Simulation summary

Within PET-MAD-S 1.6 (machine-learned potential), rhombohedral Sn4GeTe5 (R-3m) is found to have a Hill-averaged shear modulus G_H of 22.90 GPa, an aggregate Young's modulus Y (VRH) of 57.42 GPa, an elastic tensor component C11 of 67.87 GPa, an elastic tensor component C12 of 17.10 GPa, an elastic tensor component C13 of 30.44 GPa and an elastic tensor component C33 of 58.00 GPa.

In3GaAlSb5 (Imm2) was studied in MACE-MPA-0+D3(BJ) (machine-learned potential), where its Hill-averaged shear modulus G_H equals 19.90 GPa, its aggregate Young's modulus Y (VRH) equals 52.60 GPa, its polycrystalline Poisson's ratio ν (Hill average) equals 0.322, its hardness (Vickers, empirical estimate) equals 3.004 GPa, its longitudinal wave speed c_L in a polycrystal equals 3.740 km s⁻¹ and its aggregate shear-wave velocity V_S equals 1.917 km s⁻¹.

cubic TiVCrMn (F-43m) was studied in MACE-MPA-0 (machine-learned potential), where its Hill-averaged shear modulus G_H equals 72.01 GPa, its aggregate Young's modulus Y (VRH) equals 191.9 GPa, its elastic tensor component C11 equals 356.7 GPa, its elastic tensor component C12 equals 107.9 GPa, its elastic tensor component C44 equals 49.11 GPa and its polycrystalline Poisson's ratio ν (Hill average) equals 0.332.

Within PET-OMat-S (machine-learned potential), Hf8Si (I4/mmm) is found to have a Hill-averaged shear modulus G_H of 52.45 GPa, an aggregate Young's modulus Y (VRH) of 134.9 GPa, an elastic tensor component C11 of 171.6 GPa, an elastic tensor component C12 of 63.85 GPa, an elastic tensor component C13 of 80.34 GPa and an elastic tensor component C33 of 152.7 GPa.

Within SevenNet-l3i5 (machine-learned potential), Ba3Lu4O9 (R32) is found to have a Hill-averaged shear modulus G_H of 56.08 GPa, an aggregate Young's modulus Y (VRH) of 143.2 GPa, an elastic tensor component C11 of 196.7 GPa, an elastic tensor component C12 of 75.91 GPa, an elastic tensor component C13 of 50.22 GPa and an elastic tensor component C33 of 217.7 GPa.

rhombohedral TaAlCo3Cu (R3m) was studied in EAM (force field), where its Hill-averaged shear modulus G_H equals 57.47 GPa, its aggregate Young's modulus Y (VRH) equals 153.4 GPa, its highest zone-center phonon frequency of the computed cell equals 404.6 cm^-1, its mixing enthalpy with respect to F-43m TaAlCo4 and F-43m TaAlCu4 equals 6.641 meV atom⁻¹, its polycrystalline Poisson's ratio ν (Hill average) equals 0.335 and its longitudinal wave speed c_L in a polycrystal equals 4.965 km s⁻¹.

Within PET-OMat-S (machine-learned potential), orthorhombic Rh4Ni (Immm) is found to have a Hill-averaged shear modulus G_H of 122.4 GPa, an aggregate Young's modulus Y (VRH) of 313.0 GPa, a polycrystalline Poisson's ratio ν (Hill average) of 0.278, a longitudinal wave speed c_L in a polycrystal of 5.863 km s⁻¹, an aggregate shear-wave velocity V_S of 3.249 km s⁻¹ and an elastic Debye temperature θ_D of 452.9 K.

Within SevenNet-0 (machine-learned potential), BaCa3Co2Na2N2 (Fmmm) is found to have a Hill-averaged shear modulus G_H of 22.07 GPa, an aggregate Young's modulus Y (VRH) of 57.35 GPa, a highest zone-center phonon frequency of the computed cell of 768.4 cm^-1, a mixing enthalpy with respect to P4/mmm Ba2CoNaN and P4/mmm Ca2CoNaN of 25.61 meV atom⁻¹, a polycrystalline Poisson's ratio ν (Hill average) of 0.299 and a longitudinal wave speed c_L in a polycrystal of 4.716 km s⁻¹.

Within PET-OMAD-S (machine-learned potential), In10N2AsP5Sb2 (Pm) is found to have a Hill-averaged shear modulus G_H of 23.12 GPa, an aggregate Young's modulus Y (VRH) of 61.68 GPa, a highest zone-center phonon frequency of the computed cell of 496.5 cm^-1, a mixing enthalpy with respect to R3m In5NAs3Sb and R3m In5NP3Sb of 1.590 meV atom⁻¹, a polycrystalline Poisson's ratio ν (Hill average) of 0.334 and a hardness (Vickers, empirical estimate) of 3.491 GPa.

Within GGA-PBEsol, trigonal HgZn5Se2Te4 (P3) is found to have a Hill-averaged shear modulus G_H of 22.35 GPa, an aggregate Young's modulus Y (VRH) of 58.63 GPa, an elastic tensor component C11 of 83.14 GPa and an elastic tensor component C12 of 39.24 GPa.

trigonal VSiGe (P3_112) was studied in PET-OMat-S (machine-learned potential), where its Hill-averaged shear modulus G_H equals 113.3 GPa, its aggregate Young's modulus Y (VRH) equals 273.2 GPa, its highest zone-center phonon frequency of the computed cell equals 357.4 cm^-1, its mixing enthalpy with respect to P6422 VSi2 and P6422 VGe2 equals 40.50 meV atom⁻¹, its polycrystalline Poisson's ratio ν (Hill average) equals 0.206 and its longitudinal wave speed c_L in a polycrystal equals 7.083 km s⁻¹.

monoclinic Ni4Fe4CoPd5 (Pm) was studied in SevenNet-l3i5 (machine-learned potential), where its Hill-averaged shear modulus G_H equals 55.45 GPa, its aggregate Young's modulus Y (VRH) equals 147.7 GPa, its highest zone-center phonon frequency of the computed cell equals 343.5 cm^-1, its mixing enthalpy with respect to R3m Ni2Fe2Co3 and R3m Ni2Fe2Pd3 equals 1.012 meV atom⁻¹, its polycrystalline Poisson's ratio ν (Hill average) equals 0.331 and its longitudinal wave speed c_L in a polycrystal equals 4.760 km s⁻¹.

tetragonal Sc5RhIn4 (P4/mmm) was studied in GGA-PBEsol, where its Hill-averaged shear modulus G_H equals 41.82 GPa, its aggregate Young's modulus Y (VRH) equals 107.2 GPa, its elastic tensor component C11 equals 125.0 GPa, its elastic tensor component C12 equals 52.50 GPa, its elastic tensor component C13 equals 67.78 GPa and its elastic tensor component C33 equals 108.7 GPa.

Within PET-MAD-S 1.6+D3(BJ) (machine-learned potential), monoclinic Sr5CaSeTe5 (Cm) is found to have a Hill-averaged shear modulus G_H of 24.03 GPa, an aggregate Young's modulus Y (VRH) of 59.69 GPa, a highest zone-center phonon frequency of the computed cell of 177.2 cm^-1, a mixing enthalpy with respect to C2/m Sr6SeTe5 and C2/m Ca6SeTe5 of 6.315 meV atom⁻¹, a polycrystalline Poisson's ratio ν (Hill average) of 0.242 and a longitudinal wave speed c_L in a polycrystal of 3.855 km s⁻¹.

triclinic Li3Hg2In3Se3S5 (P1) was studied in HSE, where its Hill-averaged shear modulus G_H equals 17.15 GPa, its aggregate Young's modulus Y (VRH) equals 45.18 GPa, its mixing enthalpy with respect to P-4 Li3Hg2In3Se8 and P-4 Li3Hg2In3S8 equals 6.919 meV atom⁻¹, its polycrystalline Poisson's ratio ν (Hill average) equals 0.317, its longitudinal wave speed c_L in a polycrystal equals 3.630 km s⁻¹ and its aggregate shear-wave velocity V_S equals 1.877 km s⁻¹.

monoclinic La3GaAl4O12 (Cm) was studied in GGA-PBEsol, where its Hill-averaged shear modulus G_H equals 54.10 GPa, its aggregate Young's modulus Y (VRH) equals 140.6 GPa, its highest zone-center phonon frequency of the computed cell equals 773.9 cm^-1, its polycrystalline Poisson's ratio ν (Hill average) equals 0.299, its longitudinal wave speed c_L in a polycrystal equals 6.146 km s⁻¹ and its aggregate shear-wave velocity V_S equals 3.291 km s⁻¹.

Gd2Ge2O7 (C2/m) was studied in GGA-PBEsol, where its Hill-averaged shear modulus G_H equals 42.39 GPa, its aggregate Young's modulus Y (VRH) equals 113.9 GPa, its largest local spin magnetic moment μ_spin equals 6.858 Bohr magnetons, its polycrystalline Poisson's ratio ν (Hill average) equals 0.343, its longitudinal wave speed c_L in a polycrystal equals 5.445 km s⁻¹ and its aggregate shear-wave velocity V_S equals 2.661 km s⁻¹.

Within PET-OMat-S (machine-learned potential), orthorhombic Y2SSe2 (Immm) is found to have a Hill-averaged shear modulus G_H of 23.34 GPa, an aggregate Young's modulus Y (VRH) of 59.45 GPa, a polycrystalline Poisson's ratio ν (Hill average) of 0.274, a longitudinal wave speed c_L in a polycrystal of 4.154 km s⁻¹, an aggregate shear-wave velocity V_S of 2.319 km s⁻¹ and an elastic Debye temperature θ_D of 252.7 K.

Within SevenNet-0 (machine-learned potential), monoclinic Sc3HfTi4N8 (C2/m) is found to have a Hill-averaged shear modulus G_H of 115.6 GPa, an aggregate Young's modulus Y (VRH) of 299.9 GPa, a highest zone-center phonon frequency of the computed cell of 611.9 cm^-1, a mixing enthalpy with respect to R-3m Sc3Hf5N8 and R-3m Sc3Ti5N8 of -0.794 meV atom⁻¹, a polycrystalline Poisson's ratio ν (Hill average) of 0.298 and a longitudinal wave speed c_L in a polycrystal of 8.145 km s⁻¹.

Within MACE-MPA-0 (machine-learned potential), orthorhombic Ni2Co3Cu3Al8 (Amm2) is found to have a Hill-averaged shear modulus G_H of 67.18 GPa, an aggregate Young's modulus Y (VRH) of 177.0 GPa, a highest zone-center phonon frequency of the computed cell of 349.8 cm^-1, a mixing enthalpy with respect to Cmmm NiCu3Al4 and Cmmm NiCo3Al4 of -7.033 meV atom⁻¹, a polycrystalline Poisson's ratio ν (Hill average) of 0.317 and a longitudinal wave speed c_L in a polycrystal of 6.491 km s⁻¹.

monoclinic HfZrS2Te2 (P2/m) was studied in rVV10, where its Hill-averaged shear modulus G_H equals 18.84 GPa, its aggregate Young's modulus Y (VRH) equals 47.31 GPa and its polycrystalline Poisson's ratio ν (Hill average) equals 0.256.

Within GGA-PBEsol, monoclinic Ca2CrSbO6 (P2_1/c) is found to have a Hill-averaged shear modulus G_H of 91.11 GPa, an aggregate Young's modulus Y (VRH) of 232.0 GPa, a largest local spin magnetic moment μ_spin of 2.466 Bohr magnetons, a polycrystalline Poisson's ratio ν (Hill average) of 0.274, a longitudinal wave speed c_L in a polycrystal of 7.561 km s⁻¹ and an aggregate shear-wave velocity V_S of 4.222 km s⁻¹. When Ca2CrSbO6 (P21/c) is measured, the ordered moment is 2.564 μB (for Cr, 2 K, neutron powder diffraction).

orthorhombic Cr2Co3Ni3S8 (F222) was studied in PET-OMat-S (machine-learned potential), where its Hill-averaged shear modulus G_H equals 25.39 GPa, its aggregate Young's modulus Y (VRH) equals 66.05 GPa, its highest zone-center phonon frequency of the computed cell equals 459.6 cm^-1, its mixing enthalpy with respect to P-43m CrNi3S4 and P-43m CrCo3S4 equals -5.782 meV atom⁻¹, its polycrystalline Poisson's ratio ν (Hill average) equals 0.301 and its longitudinal wave speed c_L in a polycrystal equals 4.561 km s⁻¹.

Within PET-OMat-S (machine-learned potential), tetragonal Ti4Rh2Pt2Cu3AgAl4 (I-42m) is found to have a Hill-averaged shear modulus G_H of 38.98 GPa, an aggregate Young's modulus Y (VRH) of 108.0 GPa, a highest zone-center phonon frequency of the computed cell of 329.1 cm^-1, a mixing enthalpy with respect to P-4m2 Ti2RhPtCu2Al2 and P-4m2 Ti2RhPtAg2Al2 of 5.129 meV atom⁻¹ and a polycrystalline Poisson's ratio ν (Hill average) of 0.385.

ReW2Ni12 (I4/m) was studied in MACE-MPA-0 (machine-learned potential), where its Hill-averaged shear modulus G_H equals 105.8 GPa, its aggregate Young's modulus Y (VRH) equals 276.3 GPa, its elastic tensor component C11 equals 340.2 GPa, its elastic tensor component C12 equals 168.8 GPa, its elastic tensor component C13 equals 196.9 GPa and its elastic tensor component C33 equals 330.9 GPa.

CaVGe3 (P63/mmc) was studied in PET-OMAD-S (machine-learned potential), where its Hill-averaged shear modulus G_H equals 42.32 GPa, its aggregate Young's modulus Y (VRH) equals 110.4 GPa, its elastic tensor component C11 equals 162.7 GPa, its elastic tensor component C12 equals 84.20 GPa, its elastic tensor component C13 equals 50.36 GPa and its elastic tensor component C33 equals 153.9 GPa.

Within PET-MAD-S 1.6 (machine-learned potential), rhombohedral BaCa2Zn2Ga2 (R-3m) is found to have a Hill-averaged shear modulus G_H of 20.91 GPa, an aggregate Young's modulus Y (VRH) of 52.03 GPa, an elastic tensor component C11 of 76.06 GPa, an elastic tensor component C12 of 24.09 GPa, an elastic tensor component C13 of 19.39 GPa and an elastic tensor component C33 of 41.70 GPa.

Within SevenNet-l3i5 (machine-learned potential), hexagonal Ba2Ga3Si (P-6m2) is found to have a Hill-averaged shear modulus G_H of 17.22 GPa, an aggregate Young's modulus Y (VRH) of 45.06 GPa, an elastic tensor component C11 of 67.75 GPa, an elastic tensor component C12 of 24.81 GPa, an elastic tensor component C13 of 29.55 GPa and an elastic tensor component C33 of 51.09 GPa.

Within GGA-PBEsol, Pb2Cd2SnSe5 (R-3m) is found to have a Hill-averaged shear modulus G_H of 24.46 GPa, an aggregate Young's modulus Y (VRH) of 64.69 GPa, an elastic tensor component C11 of 92.73 GPa, an elastic tensor component C12 of 44.48 GPa and an elastic tensor component C13 of 47.67 GPa.

Within PET-MAD-S 1.6 (machine-learned potential), Cd2SPo (I-42d) is found to have a Hill-averaged shear modulus G_H of 13.48 GPa, an aggregate Young's modulus Y (VRH) of 36.81 GPa, an elastic tensor component C11 of 56.50 GPa, an elastic tensor component C12 of 39.96 GPa, an elastic tensor component C13 of 40.43 GPa and an elastic tensor component C33 of 55.12 GPa.

Within Stillinger-Weber (force field), monoclinic Cd2Hg2ZnS5 (Cm) is found to have a Hill-averaged shear modulus G_H of 28.61 GPa, an aggregate Young's modulus Y (VRH) of 74.95 GPa, a polycrystalline Poisson's ratio ν (Hill average) of 0.310, a longitudinal wave speed c_L in a polycrystal of 4.184 km s⁻¹, an aggregate shear-wave velocity V_S of 2.197 km s⁻¹ and an elastic Debye temperature θ_D of 254.1 K.

Within GGA-PBEsol, monoclinic BaYLiSe3 (P2_1/m) is found to have a Hill-averaged shear modulus G_H of 25.90 GPa, an aggregate Young's modulus Y (VRH) of 64.88 GPa, a highest zone-center phonon frequency of the computed cell of 403.2 cm^-1, a polycrystalline Poisson's ratio ν (Hill average) of 0.253, a longitudinal wave speed c_L in a polycrystal of 4.011 km s⁻¹ and an aggregate shear-wave velocity V_S of 2.308 km s⁻¹.